Q: What does DFT-r2SCAN give for BaV₂O₆ (Pbcn)?
A: The bulk modulus is 81 GPa.
Experiment gives BaV2O6 (C222) a bulk modulus of 50 GPa (powder X-ray diffraction in a diamond anvil cell below 4 GPa).